## BiZr₆Sb (P6̄m2)
RPBE results
atomic volume: 23 A^3/atom

## Pt5InP (P4/mmm), +1.5% biaxial strain in the (001) plane
MACE-MPA-0 (machine-learned potential) results
atomic volume: 16 A^3/atom

## Mn3AuZn2 (Cmmm), +1.6% uniaxial strain along [001]
DFT-PBEsol results
atomic volume: 14 A^3/atom

## GaAlP2 (P-4m2)
PBE+D3(BJ) results
atomic volume: 20 A^3/atom

## pyrite palladium diselenide, -0.8% uniaxial strain along [110]
DFT-PBEsol results
atomic volume: 19 A^3/atom
measured: unstrained PdSe2 (Pbca): volume = 21.20 Å³/atom (diffraction)

## marcasite-type osmium diphosphide, +0.8% uniaxial strain along [010]
CHGNet 0.3.0+D3(BJ) (machine-learned potential) results
atomic volume: 14 A^3/atom
measured: unstrained OsP2 (Pnnm): volume = 14.45 Å³/atom (120 K, diffraction)

## LiGaO2 (P63/mmc)
DFT-r2SCAN results
atomic volume: 11 A^3/atom
measured: LiGaO2 (Pna21): volume = 10.75 Å³/atom (diffraction)

## InMo₄Se₈ (F4̄3m)
MACE-MPA-0 (machine-learned potential) results
atomic volume: 22 A^3/atom

## auricupride (Cu₃Au), -0.8% biaxial strain in the (001) plane
PET-OMat-S (machine-learned potential) results
atomic volume: 13 A^3/atom
measured: unstrained Cu3Au (Pm-3m): volume = 13.08 Å³/atom (diffraction)

## AlGa₅P₅As (Cm), at 1 GPa
DFT-PBE results
atomic volume: 22 A^3/atom

## MoWO₆ (P4mm), -2% biaxial strain in the (001) plane
MACE-MPA-0 (machine-learned potential) results
atomic volume: 14 A^3/atom

## Sr2TiSnO6 (Pmm2)
PET-OMat-S (machine-learned potential) results
atomic volume: 13 A^3/atom